DFT results

Crystal & Space group & lab value & Method & Computed band gap [eV] \\
\hline
RhSr2 & Fm-3m & - & DFT (r2SCAN) & 0.00 \\
IrZn7Ge8As12P4 & P1 & - & HSEsol & 0.00 \\
As2CaO6 & P-31m & - & hybrid DFT (HSE06) & 5.67 \\
silicon monotelluride & Cmcm & SiTe (amorphous): optical gap 1.24 eV (mobility edge to mobility edge transition, pump-probe reflectivity) & hybrid DFT (HSE06) & 0.00 \\
HgTeTl2 & R-3m & - & hybrid DFT (HSE06) & 0.34 \\
AlFe5Si4 & P21 & - & DFT (r2SCAN) & 0.00 \\
lead oxalate & C2/c & - & DD-RSH-CAM with spin-orbit coupling & 5.84 \\
Ba2SiTe4 & P21/m & - & HSE06 with spin-orbit coupling & 1.60 \\
pyrite-type ZnSe2 & Pa-3 & - & hybrid DFT (HSE06) & 1.66 \\
RbS4Tl & P1 & - & an optimally tuned hybrid with spin-orbit coupling & 2.79 \\
AsGePZn & Cc & - & G0W0 with spin-orbit coupling & 1.64 \\
AuLuO2 & R-3m & - & hybrid DFT (HSE06) & 3.52 \\
N9Si3Y5 & Cmce & - & hybrid DFT (HSE06) & 3.02 \\
In8Mg15N32P8Sn & P1 & - & r2SCANh & 1.73 \\
Mg2Ge3O8 & C2/m & - & DD-RSH-CAM with spin-orbit coupling & 7.21 \\
Ag2HfBr6 & R-3 & - & hybrid DFT (HSE06) & 3.39 \\
CaO2V & R-3m & - & r2SCANh & 3.01 \\
chromatite (calcium chromate) & - & - & DFT (r2SCAN) & 2.60 \\
Ni16ZrTi7O32 & P-43m & - & hybrid DFT (HSE06) & 4.05 \\
Bi7AuGe8Te20 & Cm & - & hybrid DFT (HSE06) & 0.42 \\
AlAs3In2 & I-4m2 & - & hybrid DFT (HSE06) & 1.13 \\
Ca3O7Sn2 & Cmc21 & - & hybrid DFT (HSE06) & 4.53 \\
Ni5S8 & F-43m & - & r2SCAN+rVV10 & 0.00 \\
AsPSr2Zn & Cmc21 & - & hybrid DFT (HSE06) & 1.25 \\
CrF48Se7 & R-3 & - & HSE06+D3 & 3.88 \\
rutile tin dioxide & - & band gap 3.6 eV (300 K, optical) & B3LYP & 2.83 \\
marcasite-type ruthenium diphosphide & - & band gap 1.0 eV (powder, 300 K, handbook value) & DD-RSH-CAM with spin-orbit coupling & 0.83 \\
Ag8In7ZrTe8Se8 & C2 & - & hybrid DFT (HSE06) & 0.00 \\
Al2Cu3Ti & P-3m1 & - & DFT (r2SCAN) & 0.00 \\
AsBe2Ge2P3 & C2 & - & r2SCANh & 1.52 \\
fergusonite lutetium niobate & - & - & hybrid DFT (HSE06) & 5.20 \\
Cs2GeSe3 & C2/m & - & DFT (r2SCAN) & 2.05 \\